DFT results

compound  symmetry  system  method  remark  formation energy [eV/atom]  measured
FePt  P-6m2  -  r2SCAN  doubtful: it includes the strain energy of another functional's geometry  -0.17  FePt (P4/mmm): formation enthalpy -46 kJ/mol (high-temperature direct synthesis calorimetry)
Au8 S1  Immm  relaxed from Immm  r²SCAN+D3(BJ)  doubtful: it includes the strain energy of another functional's geometry  0.25  -